DFT results

CaHF in #216 was studied in DFT (PBEsol), where its hole mass (harmonic mean over directions) equals 2.117 m_e.
TaCr2CN2 in #38 was studied in MACE-MPA-0 (machine-learned potential), where its lowest optical phonon at the zone centre (negative if imaginary) equals 115.7 cm⁻¹.
fluorite-type SrCl2 in Fm-3m (+1% biaxial strain in the (001) plane) was studied in DFT (PBE), where its volume equals 30 Å³ per atom. Experiment gives unstrained SrCl2 (Fm-3m) a volume of 28.30 Å³/atom (diffraction).
Within SevenNet-0+D3(BJ) (machine-learned potential), SiO2 in #141 (-2.4% uniaxial strain along [100]) is found to have a lowest optical phonon at the zone centre (negative if imaginary) of 302.0 cm⁻¹.
Co2Al5 in #12 (+0.8% biaxial strain in the (100) plane) was studied in DFT-LDA, where its longest distance from Co to its first shell of neighbours equals 2.691 Å and its strain normal to the (100) plane equals -0.682 %.
Within DFT (PBE), Fe3Ag3Ga2 in #47 (+1.12% shear strain between [010] and [001]) is found to have a mean distance to the nearest neighbour of 2.658 Å, a shortest distance from Ga to its first shell of neighbours of 2.598 Å and a longest distance from Ga to its first shell of neighbours of 2.930 Å.
Within DFT (PBE), TaSnSe4 in P-3m1 (on the lattice of VSnSe4) is found to have a density of states within about 0.2 eV of the Fermi level of 0.336 states/eV per atom.
anatase TiO2 in I41/amd was studied in LDA (VWN), where its hole mass (harmonic mean over directions) equals 1.387 m_e. Experiment gives it a hole mass of 0.8 m_e (anatase, 298 K).
MnFeCo3Ni3 in P-4m2 (-1% biaxial strain in the (001) plane) was studied in DFT (PBE), where its lattice constant a equals 3.525 Å, its lattice constant c equals 7.133 Å, its density equals 8.688 g/cm³, its mean distance to the nearest neighbour equals 2.491 Å, its shortest distance from Ni to its first shell of neighbours equals 2.490 Å and its longest distance from Ni to its first shell of neighbours equals 2.525 Å.
Within DFT-LDA, SnSi4C5 in P3m1 (remark: without LO-TO splitting) is found to have a highest zone-center phonon frequency of 931 cm⁻¹.
Within HSE06 hybrid DFT, TiSnS3Se in #156 is found to have a calculated band gap of 0.8 eV.
Within DFT (PBEsol), K2LiGaH6 in #225 (at 3 GPa) is found to have a calculated band gap of 0.9 eV.
LiGeH3O3 in #33 was studied in PBE+D3(BJ), where its formation energy equals -1.1 eV per atom.
CdCr2S4 thiospinel (+1% biaxial strain in the (001) plane) was studied in r2SCAN meta-GGA, where its net magnetic moment equals 0.9 μB per atom. Experiment gives CdCr2S4 (Fd-3m) a net moment of 0.857 μB/atom (at 2 K, by SQUID magnetometry, on a single crystal).
Within MACE-MPA-0 (machine-learned potential), SrCaCu2Se4 in P4/mmm (-2.25% biaxial strain in the (100) plane) is found to have a volume of 23 Å³ per atom.
Within PET-OMAD-S+D3(BJ) (machine-learned potential), α-Si3N4 is found to have a volume of 10 Å³ per atom. Experimentally, it has a volume of 10.49 Å³/atom (diffraction).
InGaS2 in #187 was studied in PET-OMAD-S+D3(BJ) (machine-learned potential), where its volume equals 22 Å³ per atom.
Within DFT-LDA, MnSe in #194 (remark: not the ground state) is found to have a net magnetic moment of 1.5 μB per atom.
Within DFT (PBEsol), InSi2SbO8 in #119 is found to have a mean electron effective mass of 0.29 electron masses.
InVSe4 in #14 (-1% uniaxial strain along [010]) was studied in MACE-MPA-0 (machine-learned potential), where its energy relative to the unstrained cell equals 0.575 meV/atom and its uniaxial stress, positive in tension equals -0.839 GPa.
Within DFT-LDA, InAlPAs in P3m1 is found to have a volume of 24 Å³ per atom.
NbSSe in P-3m1 was studied in PBE+D3(BJ), where its formation energy equals -1.0 eV per atom.
Within PBE+D3(BJ), CuScPCl in #160 (on the lattice of CuScAsCl) is found to have a mean Fermi velocity of 2.307 10⁵ m/s, a spin polarisation near the Fermi level of 51.96 % and a largest spin moment on one atom of 0.223 μB.
Within r2SCAN meta-GGA, CdHgTe2 in #160 (remark: doubtful: the gap is so narrow that the bands may be crossed or inverted) is found to have a calculated smallest direct gap of 0.137 eV.
Within r2SCAN meta-GGA, alpha-CsSnI3 in #221 (+2.4% uniaxial strain along [111], other dimensions held) is found to have a uniaxial stress, positive in tension of 0.550 GPa.
Ga3AsP2O12 in #5 (-0.8% biaxial strain in the (100) plane) was studied in r2SCAN meta-GGA, where its energy relative to the unstrained cell equals 0.436 meV/atom and its mean in-plane stress, positive in tension equals -0.658 GPa.
Hg2Zn5S6Se in #160 (-2.25% biaxial strain in the (0001) plane, other dimensions held) was studied in DFT (PBE), where its mean distance to the nearest neighbour equals 2.368 Å, its shortest distance from Hg to its first shell of neighbours equals 2.501 Å and its longest distance from Hg to its first shell of neighbours equals 2.623 Å.
MoSiC2 in P3m1 (P3m1 order with 12% unlike pairs) was studied in PET-MAD-S 1.6 (machine-learned potential), where its formation energy equals 0.1 eV per atom.
CdTe in #119 (on the lattice of MnTe) was studied in DFT-LDA, where its elastic constant C11 equals 117.3 GPa, its elastic constant C12 equals 114.0 GPa, its elastic constant C13 equals 110.1 GPa, its elastic constant C33 equals 97.12 GPa and its elastic constant C44 equals 6.86 GPa.
Within DFT (PBEsol), Ni3Fe in #166 (-2.4% uniaxial strain along [0001]) is found to have a lattice constant a of 2.474 Å, a lattice constant c of 23.60 Å, a density of 9.232 g/cm³, a mean distance to the nearest neighbour of 2.430 Å, a shortest distance from Fe to its first shell of neighbours of 2.429 Å and a longest distance from Fe to its first shell of neighbours of 2.474 Å.
Within DFT-LDA, LaFe4P12 in #204 is found to have a formation energy of -0.8 eV per atom.
NiVMoO7 in P-1 was studied in PBE+U, where its lattice constant a equals 5.583 Å, its lattice constant b equals 6.510 Å and its lattice constant c equals 8.384 Å.